Computed values

Calculations on SrNb2O6 (C2/m) with HSE06 yield a calculated band gap E_g of 5.21 eV. In the lab, SrNb2O6 (P21/c) shows a band gap of 4.18 eV (powder, UV-vis diffuse reflectance absorption edge).